Computed values

| Formula | Space group | Functional | Remark | Calculated band gap [eV] | observed |
|---|---|---|---|---|---|
| Sr2GeN2 | P42/mbc | r2SCAN meta-GGA | - | 0.00 | - |
| Mg2GeTeBr4 | R-3m | r2SCAN+rVV10 | - | 0.34 | - |
| NaAsSeS | Pm | HSE06 hybrid DFT | - | 0.67 | - |
| RbKNb2O6 | Pm | r2SCANh | - | 3.64 | - |
| calcium aluminum silicon nitride (CaAlSiN3) | Cc | HSE06 hybrid DFT | - | 4.73 | CaAlSiN3 (Cmc21): optical gap = 5.3 eV (powder, absorption edge, approximate, diffuse reflection) |
| BaS2O7 | P1 | HSE06 hybrid DFT | - | 7.24 | - |
| Sr2TmNbO6 | Imm2 | HSE06 hybrid DFT | 4f levels left out | 4.60 | - |
| Li5TaO5 | I-4 | DD-r2SCANH with spin-orbit coupling | - | 6.88 | - |
| manganese(II) chromate (MnCrO4) | Cmmm | r2SCAN meta-GGA | - | 0.00 | - |
| PbCl2-type barium difluoride | - | an optimally tuned hybrid with spin-orbit coupling | - | 11.73 | BaF2 (Fm-3m): band gap = 10.5 eV |
| Lu2NiMnO6 | P21/c | r2SCAN meta-GGA | - | 2.01 | band gap = 1.56 eV (UV-visible absorption) |
| hexagonal Li2O2 | P63/mmc | GW (G0W0 from HSE06) | - | 6.77 | optical gap = 3.0 eV (powder, 295 K, UV/Vis diffuse reflectance) |
| U5Si2PO | Cmcm | r2SCAN meta-GGA | - | 0.00 | - |
| LiV2O4 | P4_1 | r2SCAN+U | - | 0.30 | - |
| Na2ZnH4 | Pmn2_1 | HSE06 hybrid DFT | - | 4.94 | - |
| LaICl2 | Cmcm | HSE06 hybrid DFT | - | 3.64 | - |